When RbCo2Se2 in I4/mmm is calculated with DFT-r2SCAN (remark: doubtful: it relaxed to a cell whose proportions differ from the given one's by over 8%), the volume is 22 Å³ per atom. When Zn4SSe3 in Pmc2_1 is calculated with DFT-HSE06, the volume is 22 Å³ per atom. When Sc4SnPTe2 in P2/m is calculated with DFT-HSE06, the volume is 24 Å³ per atom. When La4BiS7 in P-4m2 (at 2 GPa) is calculated with PET-OMat-S (machine-learned potential), the volume is 23 Å³ per atom. We ran DFT-r2SCAN on Pd4Cd3Al in I4/mmm and found that its volume is 16 Å³ per atom. When Sb (antimony) in P4/mmm is calculated with MS1, the volume is 29 Å³ per atom. Experimentally, Sb (R-3m) has a volume of 30.21 Å³/atom (299 K, diffraction). We ran DFT-r2SCAN on HfTi4N5 in I4/mmm (+1.5% uniaxial strain along [110]) and found that its volume is 10 Å³ per atom. We ran PET-OMat-S (machine-learned potential) on InGa2 in I4/mmm (+1% biaxial strain in the (001) plane) and found that its volume is 22 Å³ per atom. We ran PET-OMat-S (machine-learned potential) on KFeSe2 in C2/c and found that its volume is 28 Å³ per atom. We ran MACE-MPA-0 (machine-learned potential) on BaLaNaS3 in Cmcm and found that its volume is 28 Å³ per atom. When AgCuHgZrS4 in I-4 is calculated with DFT-PBEsol, the volume is 22 Å³ per atom. When Zr5Zn4Al in P4/mmm is calculated with OFR2, the volume is 18 Å³ per atom.